compound & space group & system & experiment & theory & remark & result \\
\hline
InGaS3 & R32 & - & InGaS3 (P61): band gap 2.73 eV (imaging spectroscopic ellipsometry) & DFT (PBE) & - & computed band gap 0.5 eV \\
Ti$_{5}$HfCN$_{5}$ & Cm, No. 8 & +1% uniaxial strain along [100] & - & BLYP & - & density of states within about 0.4 eV of the Fermi level 0.375 states/eV per atom \\
GaIn$_{5}$N$_{6}$ & P3m1, No. 156 & +2.4% uniaxial strain along [0001] & - & DFT (PBEsol) & - & lattice constant a 3.457 Å; lattice constant c 17.37 Å; density 6.723 g/cm³; mean distance to the nearest neighbour 2.107 Å; shortest distance from N to its first shell of neighbours 1.946 Å; longest distance from N to its first shell of neighbours 2.201 Å \\
nickel(II) orthosilicate & Fd$\bar{3}$m, No. 227 & - & volume 9.30 Å³/atom (293 K, diffraction) & DFT (PBEsol) & - & volume 9 Å³ per atom \\
NaAu$_{2}$ & Fd$\bar{3}$m, No. 227 & - & volume 20.16 Å³/atom (diffraction) & DFT-LDA & - & volume 19 Å³ per atom \\
CoAgCu2 & P4/mmm & at 2.5 GPa & - & DFT (PBEsol) & - & density of states within about 0.2 eV of the Fermi level 0.818 states/eV per atom; spin polarisation near the Fermi level -67.71 %; largest spin moment on one atom 1.615 μB \\
FeSb & P63/mmc & - & - & DFT-LDA & not the ground state & volume 16 Å³ per atom \\
Ta$_{3}$S$_{4}$ & C2/m, No. 12 & - & - & DFT (PBE) & - & energy of formation -0.9 eV per atom \\
tetragonal rutile stannic oxide & - & - & volume 11.97 Å³/atom (diffraction) & PW91 & - & volume 13 Å³ per atom \\
MoMn$_{5}$Ir$_{2}$ & Amm2, No. 38 & -1.6% biaxial strain in the (010) plane & - & BLYP & - & density of states within about 0.2 eV of the Fermi level 1.145 states/eV per atom \\
TiSnS$_{4}$ & Pc, No. 7 & -1.2% biaxial strain in the (001) plane & - & hybrid DFT (HSE06) & doubtful: the k-points may have missed a band edge, or a crossing of bands & computed band gap 0.5 eV \\
GeSb$_{2}$SeTe$_{3}$ & R3m, No. 160 & +1.2% uniaxial strain along [0001] & - & DFT (PBEsol) & - & lattice constant a 4.167 Å; lattice constant c 38.88 Å; density 6.627 g/cm³; mean distance to the nearest neighbour 2.917 Å; shortest distance from Sb to its first shell of neighbours 2.833 Å; longest distance from Sb to its first shell of neighbours 3.123 Å \\
Sb$_{2}$GaP$_{2}$As & Cm, No. 8 & - & - & r²SCAN+rVV10 & doubtful: it includes the strain energy of another functional's geometry & energy of formation 0.1 eV per atom \\
In$_{3}$AlSb$_{2}$P$_{2}$ & Amm2, No. 38 & - & - & DFT (PBE) & - & lowest optical phonon at the zone centre (negative if imaginary) 36.95 cm⁻¹ \\
InGa2P2As & P3m1 & at 6 GPa & - & PET-MAD-S 1.6 (machine-learned potential) & - & lowest optical phonon at the zone centre (negative if imaginary) 42.28 cm⁻¹ \\
ordered CdSe$_{0.25}$Te$_{0.75}$ & Cm, No. 8 & +2.4% biaxial strain in the (100) plane & - & DFT (r2SCAN) & - & mean electron mass 0.09 electron masses \\
NbWS$_{4}$ & - & two-dimensional (2D) nanosheet, +3.6% biaxial strain in its plane & - & MS2 & - & density of states within about 0.2 eV of the Fermi level 0.374 states/eV per atom \\
rock salt sodium iodide & - & - & volume 33.90 Å³/atom (diffraction) & PBE+D3 & - & volume 33 Å³ per atom \\
TiSeTe & - & two-dimensional (2D) nanosheet, on the lattice of HfSeTe & - & PW91 & doubtful & density of states within about 0.2 eV of the Fermi level 0.250 states/eV per atom \\
MnFePd$_{6}$ & P4/mmm, No. 123 & +1.5% biaxial strain in the (001) plane & - & RPBE & - & computed band gap 0.0 eV \\
TaVN$_{2}$ & P$\bar{6}$, No. 174 & - & - & PBE+rVV10L & doubtful: it includes the strain energy of another functional's geometry & energy of formation -1.1 eV per atom \\
wurtzite boron phosphide & P6$_{3}$mc, No. 186 & -3% uniaxial strain along [11-20] & unstrained BP (F-43m): volume 11.68 Å³/atom (diffraction) & MACE-MPA-0 (machine-learned potential) & - & volume 12 Å³ per atom \\
Li$_{3}$TaNb$_{2}$O$_{9}$ & Cm, No. 8 & - & - & DFT (PBEsol) & - & hole mass (harmonic mean over directions) 1.627 m_e \\
CrVS$_{4}$ & P2/m, No. 10 & -3% biaxial strain in the (001) plane & - & PBE+D3(BJ) & - & volume 16 Å³ per atom \\
delafossite AgTaN$_{2}$ & R$\bar{3}$m, No. 166 & - & - & PET-OMat-S (machine-learned potential) & - & volume 14 Å³ per atom \\
L12 LaPd$_{3}$ & Pm$\bar{3}$m, No. 221 & -2% biaxial strain in the (001) plane & - & DFT (PBE) & - & mean Fermi velocity 7.227 10⁵ m/s; energy relative to the unstrained cell 8.544 meV/atom; mean in-plane stress, positive in tension -3.716 GPa \\
bcc bismuth & - & - & Bi (R-3m): bulk modulus 31.3 GPa (cast) & DFT (PBEsol) & - & bulk modulus 62 GPa \\
zinc blende ZnO & - & +3.6% shear strain between [001] and [110] & ZnO (P63mc): highest zone-centre phonon 552 cm⁻¹ (the silent B1 mode, at 10 K, by inelastic neutron scattering, on a single crystal) & PBE+D4+U & without LO-TO splitting & top optical phonon 395 cm⁻¹ \\
In$_{3}$Ga$_{3}$N$_{4}$As$_{2}$ & P3m1, No. 156 & - & - & PET-OMAD-S (machine-learned potential) & - & shear modulus (Hill average) 42.05 GPa; Young's modulus (Hill average) 111.2 GPa; elastic constant C11 155.2 GPa; elastic constant C12 82.82 GPa; elastic constant C13 67.50 GPa; elastic constant C33 191.5 GPa \\
In$_{3}$GaSe$_{3}$S & - & two-dimensional (2D) nanosheet, -2.4% biaxial strain in its plane & - & DFT (PBE) & - & mean electron mass 0.22 electron masses \\
Ba$_{2}$BiNbO$_{6}$ & P4/mmm, No. 123 & at 3 GPa & - & WC & - & density of states within about 0.2 eV of the Fermi level 0.124 states/eV per atom \\
double perovskite strontium zinc tungstate & P2$_{1}$/c, No. 14 & +1.5% uniaxial strain along [010], other dimensions held & - & optB88-vdW & doubtful & hole mass (harmonic mean over directions) 0.940 m_e \\